{"compound": "Ag4Ga3", "space_group": "Cm, monoclinic", "method": "r²SCAN", "computed band gap [eV]": 0.00}
{"compound": "CaZnAs", "space_group": "C2/m, monoclinic", "method": "HSE06", "computed smallest direct gap [eV]": 1.208}
{"compound": "Au3CuIn", "space_group": "P21/c, monoclinic", "method": "PBEsol", "volume [Å³ per atom]": 16.8}
{"compound": "TiSn2Pt2Se10", "system": "neutral selenium vacancy (next to 1 Sn and 2 Ti) in a sheet, 30-atom host supercell", "method": "optB88-vdW", "computed widest gap near the Fermi level [eV]": 0.303, "computed gap between filled and empty levels [eV]": 0.058}
{"compound": "RhPCl2", "space_group": "P3m1, trigonal", "system": "2D sheet, 1-layer slab", "method": "rVV10", "remark": "doubtful", "electron affinity [eV]": 5.42}
{"compound": "AlTiSiN", "space_group": "P63mc, hexagonal", "system": "(11-20) surface plane, film thickness 7.1 Å", "method": "r²SCAN", "remark": "doubtful: a label or description may not fit the structure that was computed", "work function [eV]": 3.53}
{"compound": "Ag2BiSbO2S2", "space_group": "Imma", "method": "r2SCAN+D3(BJ)", "remark": "doubtful", "hole mass (harmonic mean over directions) [m_e]": 0.480}
{"compound": "UAu2Sn", "space_group": "R-3m, rhombohedral", "system": "gallium substitutional on tin, 1/8 substitution", "method": "PBEsol", "lattice constant a [Å]": 4.899, "lattice constant c [Å]": 11.97, "mean distance from the doped site to its 8 nearest neighbours [Å]": 2.904, "change in volume per atom [%]": -0.864}
{"compound": "Y5P4S", "system": "(100) thin film, roughly 9 Å in thickness, a {310} face of the cubic parent, outermost yttrium substituted with lanthanum", "method": "MS1", "work function [eV]": 2.63}
{"compound": "BaMoO4", "space_group": "P21/m, monoclinic", "system": "(001) surface plane, film thickness 7.5 Å", "method": "PBEsol", "computed smallest direct gap [eV]": 4.257, "lab value": "bulk BaMoO4 (scheelite, I41/a): optical gap = 4.3 eV (powder, solid-state synthesis at 900 C, crystallite size 154 nm, UV-Vis absorption)"}
{"compound": "In4PAs2Sb", "space_group": "P1, triclinic", "system": "neutral indium vacancy (next to 2 As and 2 Sb), 32-atom cell, μi = μi(pure element)", "method": "PBEsol", "formation energy [eV]": 2.09}
{"compound": "TiIrGe", "space_group": "P-6m2", "system": "(11-20) surface, 6.4 Å film", "method": "r²SCAN", "surface energy [J/m²]": 2.01}
{"compound": "CoPt", "space_group": "P4/nmm, tetragonal", "method": "MS1", "density of states within about 0.2 eV of the Fermi level [states/eV per atom]": 0.777, "mean Fermi velocity [10⁵ m/s]": 4.525, "spin polarisation near the Fermi level [%]": -56.13, "largest spin moment on one atom [μB]": 2.039, "lab value": "CoPt (P4/mmm): ordered moment = 1.7 μB (for Co, on a powder)"}
{"compound": "β-Po", "system": "(10-10) surface plane, film thickness 9.6 Å", "method": "TASK", "density of states within about 0.2 eV of the Fermi level [states/eV per atom]": 0.705}
{"compound": "LaTi2B2", "space_group": "Fmmm, orthorhombic", "method": "PBEsol+DMFT", "largest lasting moment of a d shell in the paramagnet [μB]": 0.175, "largest instantaneous moment of a d shell [μB]": 1.585, "mass enhancement of the quasiparticles": 1.159}
{"compound": "SrPdSb", "space_group": "P-6m2", "system": "(11-20) surface, 9.1 Å film", "method": "r2SCAN+D3(BJ)-ATM+SOC", "remark": "doubtful: it includes the strain energy of another functional's geometry", "surface energy [J/m²]": 1.06}